DFT results

Al2C (P-3m1) was studied in OFR2 (remark: doubtful: it includes the strain energy of another functional's geometry), where its energy of formation equals -0.1 eV/atom.
Within LDA, ScBiSe3 (R3m) (remark: doubtful: it includes the strain energy of another functional's geometry) is found to have an energy of formation of -1.0 eV/atom.
Within PBEsol, Ir3Zn2Ga (Cmmm) is found to have an energy of formation of -0.3 eV/atom.
MgRh2Al (P4/mmm) was studied in WC (remark: doubtful: it includes the strain energy of another functional's geometry), where its energy of formation equals -0.8 eV/atom.
Cs2CuMnI6 (I4/mmm) was studied in r2SCAN, where its energy of formation equals -1.1 eV/atom.
Within HSE06, Ba3Si2As4 (C2/c) is found to have an energy of formation of -0.9 eV/atom.
Within PET-OMat-S (machine-learned potential), VFe2S4 (Pm) is found to have an energy of formation of -0.6 eV/atom.
Within HSE06, ScNi2Ge2 (I4/mmm) (remark: doubtful: it includes the strain energy of another functional's geometry) is found to have an energy of formation of -0.6 eV/atom.
Within HSE06, CuTeSe (P213) (remark: doubtful: it includes the strain energy of another functional's geometry) is found to have an energy of formation of 0.0 eV/atom.
Cd4MgZn3S2Te6 (Cm) was studied in r2SCAN, where its energy of formation equals -0.6 eV/atom.
Within vdW-DF3-opt2, BaGa2Te4 (Cccm) is found to have an energy of formation of -0.8 eV/atom.
Within OFR2, Pb2Sn4S4TeSe (Cm) (remark: doubtful: it includes the strain energy of another functional's geometry) is found to have an energy of formation of -0.4 eV/atom.
Zn2GeSiAs4 (P1) was studied in MS1 (remark: doubtful: it includes the strain energy of another functional's geometry), where its energy of formation equals -0.1 eV/atom.
Within rVV10, HfPt3S8 (C2/m) is found to have an energy of formation of -0.7 eV/atom.
CsAuZnTe2 (Cmme) was studied in WC, where its energy of formation equals -0.5 eV/atom.
Within PBEsol, TiPdGe (P-62m) is found to have an energy of formation of -0.7 eV/atom.
Within SevenNet-0 (machine-learned potential), Hf3Ta3Ir10 (P2/m) is found to have an energy of formation of -0.8 eV/atom.
D03 Mg3Pr was studied in PBEsol (remark: doubtful), where its energy of formation equals 0.0 eV/atom. In the lab, it shows a formation enthalpy of -0.121 eV/atom.
CaY5Ru4 (P4/mmm) was studied in PBEsol, where its energy of formation equals -0.2 eV/atom.
Within HSE06, GaAl3As2Sb2 (P3m1) is found to have an energy of formation of -0.4 eV/atom.
Rb2NiH4 (I4/mmm) was studied in HSE06, where its energy of formation equals -0.3 eV/atom.
NaCl-type SnSe was studied in optB88-vdW, where its energy of formation equals -0.5 eV/atom. Measurements on SnSe (Pnma) find a formation enthalpy of -83.27 kJ/mol (298 K, Knudsen effusion mass spectrometry).
CoPt2Cu2 (R-3m) was studied in MACE-MPA-0 (machine-learned potential), where its energy of formation equals -0.1 eV/atom.
Within PBEsol, Zr2Ni2GeSb (I-42d) is found to have an energy of formation of -0.8 eV/atom.
Within HSE06, Mg4Zn3O7 (I4/mmm) is found to have an energy of formation of -2.2 eV/atom.
Within MACE-MPA-0 (machine-learned potential), ScNbFeGe2 (C2/m) is found to have an energy of formation of -0.5 eV/atom.
Within LDA, an ultrathin sheet of ThOPo (P4/nmm) (number of layers: 1) (remark: doubtful: it includes the strain energy of another functional's geometry) is found to have an energy of formation of -2.6 eV/atom.
Within LDA, In3Ga2Al3P8 (Pm) (remark: doubtful: it includes the strain energy of another functional's geometry) is found to have an energy of formation of -0.4 eV/atom.
LaSbO4 (C2/c) was studied in PBEsol, where its energy of formation equals -2.4 eV/atom.
Within PET-OMat-S (machine-learned potential), B2Al3N5 (Imm2) is found to have an energy of formation of -1.1 eV/atom.
Ta2NbW6Al3 (Immm) was studied in LDA (remark: doubtful: it includes the strain energy of another functional's geometry), where its energy of formation equals 0.1 eV/atom.
Within PBEsol, zircon-type HoCrO4 (remark: doubtful) is found to have an energy of formation of -2.6 eV/atom.